Calculated properties

TaMoN$_2$ (P$\bar{3}$m1, #164)
functional: DFT-LDA
electronic DOS in a window of about ±0.2 eV centered on the Fermi energy: 0.393 states/eV per atom
mean carrier speed at the Fermi energy: 6.122 10⁵ m/s

Ni$_4$SiHf$_3$ (Pm, #6)
functional: DFT (PBEsol)
enthalpy of formation: -0.5 eV per atom

Sb2Te3 (R-3m), at 1.5 GPa
functional: CHGNet 0.3.0+D3(BJ) (machine-learned potential)
atomic volume: 30 A^3/atom
experimental value: Sb2Te3 (R-3m) at ambient pressure: volume = 31.97 Å³/atom (302 K, diffraction)

V2MnSi (Fm-3m)
functional: DFT-LDA
total magnetic moment per atom: 0.1 μB/atom